| Compound | Symmetry | Case | measured | Functional | Remark | Highest-frequency Γ mode without LO–TO splitting [cm-1] |
|---|---|---|---|---|---|---|
| ZrSSe | - | sheet, on the lattice of SnSSe | - | DFT (LDA) | without LO-TO splitting | 320 |
| vacancy-ordered double perovskite cesium tin(IV) chloride | - | -3% biaxial strain in the (110) plane, other dimensions held | unstrained Cs2SnCl6 (vacancy-ordered double perovskite, Fm-3m): highest zone-centre phonon 308 cm⁻¹ (powder, Raman spectroscopy) | DFT-PBE | without LO-TO splitting | 285 |
| ZnCdSe2 | R3m, No. 160 | on the lattice of MgZnSe2 | - | DFT-PBEsol | without LO-TO splitting | 226 |
| PbMgSSe | R3m, No. 160 | - | - | DFT-PBE | without LO-TO splitting | 223 |
| NiPtCo | P3m1, No. 156 | - | - | EAM (force field) | without LO-TO splitting | 278 |
| MgSi3 | P-6m2, No. 187 | - | - | DFT-PBE | without LO-TO splitting | 324 |
| AlIn3N4 | Cmmm, No. 65 | - | - | DFT-PBE | without LO-TO splitting | 580 |
| Sn2Rb2O3 | R-3m, No. 166 | on the lattice of K2Sn2O3 | - | DFT-r2SCAN | without LO-TO splitting | 723 |
| AlB2-type scandium diboride | - | - | - | DFT-r2SCAN | without LO-TO splitting | 754 |
| zinc-blende CdTe | F-43m | -3% biaxial strain in the (001) plane | unstrained CdTe (F-43m): highest zone-centre phonon 141 cm⁻¹ (Raman scattering) | SevenNet-0 (machine-learned potential) | without LO-TO splitting | 135 |
| HgCdPBr | Pmm2, No. 25 | +1.5% uniaxial strain along [010], other dimensions held | - | DFT-PBEsol | without LO-TO splitting | 359 |
| TiGe2O6 | C222 | on the lattice of TiSi2O6 | - | SevenNet-0 (machine-learned potential) | without LO-TO splitting | 1069 |
| hexagonal close-packed iridium | - | - | - | DFT-PBEsol | without LO-TO splitting | 207 |
| Al3P2As | P3m1, No. 156 | - | - | GFN1-xTB (tight binding) | without LO-TO splitting | 414 |
| LuGaO3 | P3m1 | -2.4% biaxial strain in the (0001) plane | - | DFT-PBEsol | without LO-TO splitting | 704 |
| LiBr (lithium bromide) | P63/mmc, No. 194 | - | LiBr (Fm-3m): highest zone-centre phonon 171 cm⁻¹ (film, 295 K, far-infrared transmission minimum) | RPBE+D3 | without LO-TO splitting | 379 |
| ZrN | P63/mmc | -4.5% biaxial strain in the (0001) plane, other dimensions held | - | WC | without LO-TO splitting | 696 |
| wurtzite mercury telluride | - | - | HgTe (zinc blende, F-43m): highest zone-centre phonon 116 cm⁻¹ (film, 1.5 K, resonant Raman scattering) | Stillinger-Weber (force field) | without LO-TO splitting | 171 |
| Zn2STe | R3m, No. 160 | -0.8% biaxial strain in the (0001) plane | - | Stillinger-Weber (force field) | without LO-TO splitting | 424 |
| Mg4Sb2Se | P4/mmm | - | - | PET-OMat-S (machine-learned potential) | without LO-TO splitting | 284 |
| 3C-germanium carbide | - | +3.6% uniaxial strain along [111], other dimensions held | - | DFT-r2SCAN | without LO-TO splitting | 660 |
| Pb2MnBa | I4/mmm, No. 139 | - | - | MACE-MPA-0 (machine-learned potential) | without LO-TO splitting | 145 |
| corundum-type indium(III) oxide | - | +2% biaxial strain in the (0001) plane, other dimensions held | In2O3 (R-3c): highest zone-centre phonon 590 cm⁻¹ (the highest Raman-active mode, of Eg symmetry, at room temperature, by Raman scattering, on a powder) | DFT-PBE | without LO-TO splitting | 527 |
| B3SbN2As2 | P3m1, No. 156 | - | - | GFN1-xTB (tight binding) | without LO-TO splitting | 930 |
| zincblende indium phosphide | F-43m, No. 216 | -1% uniaxial strain along [111] | unstrained InP (zincblende, F-43m): highest zone-centre phonon 308.2 cm⁻¹ (4.2 K, quoted from earlier work) | PBE+D3(BJ) | without LO-TO splitting | 303 |
| rhombohedral double perovskite TaBiBa2O6 | - | +1.6% biaxial strain in the (0001) plane | - | DFT-PBEsol | without LO-TO splitting | 741 |
| Sb3GaSe4Te2 | - | free-standing 2D crystal, +3% biaxial strain in its plane | - | DFT-PBE | without LO-TO splitting | 225 |
| hexagonal Ge2Sb2Te5 | P-3m1 | -2.4% biaxial strain in the (0001) plane, other dimensions held | unstrained Ge2Sb2Te5 (alloy, P-3m1): highest zone-centre phonon 173.4 cm⁻¹ (Raman scattering at 633 nm) | rVV10 | without LO-TO splitting | 167 |
| Sn2NF | Pmn21, No. 31 | - | - | optB88-vdW | doubtful; without LO-TO splitting | 498 |
| PdPt2Fe | P4/mmm, No. 123 | on the lattice of FePt2Ni | - | DFT-r2SCAN | without LO-TO splitting | 264 |
| Sc3HfN4 | Pm-3m, No. 221 | +3% uniaxial strain along [001], other dimensions held | - | DFT-PBE | without LO-TO splitting | 517 |
| B2 IrSc | - | - | - | PET-OMAD-S (machine-learned potential) | without LO-TO splitting | 211 |